DFT results

Task: estimate the SCAN result for BeMgSn₂P₄ (space group #121) (lattice parameters set to BeMgSn₂As₄ values).
Answer: computed minimum vertical band gap 0.679 eV

Q: What does DFT (LDA) give for Mg₂HgZn₂Te₅ (space group #160) (+6.75% [0001]/[112̄0] shear strain)?
A: The computed minimum vertical band gap is 0.692 eV.

Q: What does DFT (r2SCAN) give for Ag₃AlGa₂O₆ (space group #12)?
A: The computed minimum vertical band gap is 1.535 eV.

Task: estimate the optB86b-vdW result for In3PS3 (space group Cm).
Answer: computed minimum vertical band gap 0.555 eV

Q: What does DFT (LDA) give for CdPbF6 (space group R-3) (+1.5% biaxial strain in the (0001) plane)?
A: The computed minimum vertical band gap is 2.323 eV.

Task: estimate the hybrid DFT (HSE06) result for Li₂CdGeBr₆ (space group #146) (lattice parameters set to Li₂CdSnBr₆ values).
Answer: computed minimum vertical band gap 3.569 eV

Q: What does DFT (r2SCAN) give for MgCdSi₂As₄ (space group #82) (under uniaxial strain of +1.2% in the [110] direction)?
A: The computed minimum vertical band gap is 1.529 eV.

Task: estimate the DD-r²SCANH+SOC result for CaGaH₅ (space group #4) (ε_biax = +2% in the (001) plane).
Answer: computed minimum vertical band gap 5.000 eV

Q: What does GW (G0W0@r²SCAN) give for rutile GeO₂ (space group #136) (under uniaxial strain of -0.8% in the [001] direction)?
A: The computed minimum vertical band gap is 4.318 eV.
Experiment gives unstrained GeO2 (rutile, P42/mnm) a band gap of 4.6 eV (single crystal, spectroscopic ellipsometry).

Task: estimate the B1WC result for AgC₂N₃ (space group #62) (under uniaxial strain of -1% in the [001] direction).
Answer: computed minimum vertical band gap 5.075 eV

Q: What does r²SCAN+D4 give for BeHgZnS₃ (space group #44) (ε_biax = +1.5% in the (100) plane)?
A: The computed minimum vertical band gap is 1.571 eV.

Task: estimate the DFT (r2SCAN) result for Sr₃Sc₄O₉ (space group #146).
Answer: computed minimum vertical band gap 4.112 eV

Task: estimate the hybrid DFT (HSE06) result for MgAg2SiS4 (space group I-4).
Answer: computed minimum vertical band gap 3.218 eV

Q: What does hybrid DFT (HSE06) give for zinc-blende BeS (+3% biaxial strain in (001), no Poisson relaxation)?
A: The computed minimum vertical band gap is 6.376 eV.

Task: estimate the hybrid DFT (HSE06) result for CaTl₂GeSe₄ (space group #121) (lattice parameters set to CaTl₂SiSe₄ values).
Answer: computed minimum vertical band gap 1.349 eV

Task: estimate the hybrid DFT (HSE06) result for scheelite-type YVO₄ (space group #88).
Answer: computed minimum vertical band gap 4.377 eV
Experimentally, YVO4 (I41/amd) has an optical gap of 4.0 eV (approximate absorption edge).

Task: estimate the r²SCAN50 result for rock-salt ZnO (under uniaxial strain of +0.5% in the [001] direction).
Answer: computed minimum vertical band gap 7.822 eV, total energy per atom referenced to zero strain 0.135 meV atom⁻¹ and longitudinal stress in uniaxial tension (+) or compression (−) 0.919 GPa
Experimentally, unstrained ZnO (P63mc) has a band gap of 3.37 eV (300 K).

Task: estimate the WC result for TiSiC₂ (space group #160).
Answer: computed minimum vertical band gap 1.350 eV

Task: estimate the hybrid DFT (HSE06) result for Pb4GeTe5 (space group I4/mmm).
Answer: computed minimum vertical band gap 1.154 eV

Q: What does hybrid DFT (HSE06) give for MgCdZnO₃ (space group #156) (+1.5% [11̄00] uniaxial strain, lateral dimensions fixed)?
A: The computed minimum vertical band gap is 1.984 eV.

Task: estimate the PBE0 result for Nb₂S₅ (space group #15).
Answer: computed minimum vertical band gap 1.613 eV

Task: estimate the hybrid DFT (HSE06) result for Al₂PSb (space group #26).
Answer: computed minimum vertical band gap 1.474 eV

Task: estimate the hybrid DFT (HSE06) result for SrCaMgS₃ (space group #15) (lattice parameters set to SrCaMgSe₃ values).
Answer: computed minimum vertical band gap 3.450 eV

Task: estimate the HISS+SOC result for Lu₄S₄TeSe (space group #12).
Answer: computed minimum vertical band gap 3.168 eV

Q: What does PBE0 give for Ga5Al2P3Sb4 (space group R3m)?
A: The computed minimum vertical band gap is 0.767 eV.

Task: estimate the HSEsol result for TlSbTeO₆ (space group #149) (ε_biax = -1% in the (0001) plane).
Answer: computed minimum vertical band gap 3.355 eV

Q: What does GW (G0W0@r²SCAN) give for ScAlN₂ (space group #156) (under uniaxial strain of -0.75% in the [112̄0] direction)?
A: The computed minimum vertical band gap is 4.672 eV.

Q: What does GW (G0W0@r²SCAN) give for 3R-InSe?
A: The computed minimum vertical band gap is 1.436 eV.
When it is measured, the smallest direct gap is 1.35 eV (rhombohedral).

Task: estimate the BEEF-vdW result for Ga₂AlAs₃ (space group #36).
Answer: computed minimum vertical band gap 0.643 eV

Task: estimate the hybrid DFT (HSE06) result for Ca₄ZnO₅ (space group #79) (+1.8% [001]/[110] shear strain).
Answer: computed minimum vertical band gap 4.878 eV, total energy per atom referenced to zero strain 1.003 meV atom⁻¹ and shearing stress 1.367 GPa

Task: estimate the r²SCAN0 result for wurtzite ZnTe (under uniaxial strain of +1.5% in the [112̄0] direction).
Answer: computed minimum vertical band gap 3.164 eV
When ZnTe (P63mc) is measured, the band gap is 2.3 eV (nanostructure, micro-photoluminescence of single nanowires at room temperature).

Q: What does DFT (PBEsol) give for FrCs3I4 (space group Cmmm) (on the lattice of FrCs3Br4)?
A: The computed minimum vertical band gap is 3.951 eV.